compound & symmetry & case & method & remark & result & experimental value \\
\hline
Fe3Si & Fm-3m & -1.2% uniaxial strain along [001] & DFT-LDA & - & density of states within about 0.2 eV of the Fermi level 1.108 states/eV per atom; mean Fermi velocity 1.626 10⁵ m/s; spin polarisation near the Fermi level 40.26 %; largest spin moment on one atom 2.322 μB & unstrained Fe3Si (Fm-3m): ordered moment = 1.2 μB (for Fe) \\
Ti2CrCoPt2Al2 & Pmmm & +0.75% uniaxial strain along [100] & r2SCAN meta-GGA & doubtful & density of states within about 0.2 eV of the Fermi level 0.329 states/eV per atom; spin polarisation near the Fermi level 93.49 %; largest spin moment on one atom 1.507 μB & - \\
trigonal Nb$_{2}$Co & P$\bar{3}$m1 & -1% biaxial strain in the (0001) plane & r2SCAN meta-GGA & - & density of states within about 0.2 eV of the Fermi level 0.753 states/eV per atom; spin polarisation near the Fermi level 30.62 %; largest spin moment on one atom 1.471 μB & - \\
orthorhombic AuLi$_{2}$ & Immm & - & HSE06 hybrid DFT & - & density of states within about 0.2 eV of the Fermi level 0.221 states/eV per atom; mean Fermi velocity 9.666 10⁵ m/s & - \\
trigonal ZnSbAs & P3m1 & on the lattice of HgSbAs & DFT-LDA & - & density of states within about 0.2 eV of the Fermi level 0.385 states/eV per atom & - \\
orthorhombic TaW$_{3}$Cu$_{2}$ & Cmmm & +3% uniaxial strain along [010] & HISS & - & density of states within about 0.2 eV of the Fermi level 0.574 states/eV per atom; energy relative to the unstrained cell 11.94 meV/atom; uniaxial stress, positive in tension 8.507 GPa & - \\
monoclinic Ga$_{4}$S$_{4}$SeTe & C2/m & at 6 GPa & DFT (PBEsol) & - & density of states within about 0.2 eV of the Fermi level 0.399 states/eV per atom & - \\
Co2Pd2Cu & I4mm & - & r2SCAN+SOC & - & density of states within about 0.2 eV of the Fermi level 0.738 states/eV per atom; largest spin moment on one atom 1.995 μB; largest orbital moment on one atom, in size 0.093 μB & - \\
orthorhombic Co$_{6}$Cu$_{2}$FeNi & Amm2 & - & GAM & - & density of states within about 0.2 eV of the Fermi level 0.891 states/eV per atom; spin polarisation near the Fermi level -68.28 %; largest spin moment on one atom 2.763 μB & - \\
tetragonal RhAl$_{5}$ & P4/mmm & - & MS2 & - & density of states within about 0.2 eV of the Fermi level 0.333 states/eV per atom & - \\
cubic TiAu$_{3}$ & Pm$\bar{3}$m & - & r2SCAN meta-GGA & - & density of states within about 0.2 eV of the Fermi level 0.914 states/eV per atom; mean Fermi velocity 3.543 10⁵ m/s; spin polarisation near the Fermi level 44.19 %; largest spin moment on one atom 1.463 μB & - \\
cubic ZrCu$_{4}$Cd & F$\bar{4}$3m & - & DFT-LDA & - & density of states within about 0.2 eV of the Fermi level 0.211 states/eV per atom & - \\
trigonal CsNaCd$_{2}$Sb$_{2}$ & P$\bar{3}$m1 & -3% uniaxial strain along [1-100] & OFR2 & - & density of states within about 0.2 eV of the Fermi level 0.033 states/eV per atom & - \\
cubic TiRuFeAl & F$\bar{4}$3m & - & WC & - & density of states within about 0.2 eV of the Fermi level 0.944 states/eV per atom; mean Fermi velocity 2.467 10⁵ m/s; spin polarisation near the Fermi level -51.39 %; largest spin moment on one atom 0.728 μB & - \\
hexagonal TaNbC$_{2}$ & P$\bar{6}$m2 & at 5 GPa & r2SCAN meta-GGA & - & density of states within about 0.2 eV of the Fermi level 0.347 states/eV per atom; mean Fermi velocity 4.805 10⁵ m/s & - \\
orthorhombic Zr$_{3}$W$_{3}$Ir$_{2}$ & Pmm2 & - & r2SCAN meta-GGA & - & density of states within about 0.2 eV of the Fermi level 0.637 states/eV per atom & - \\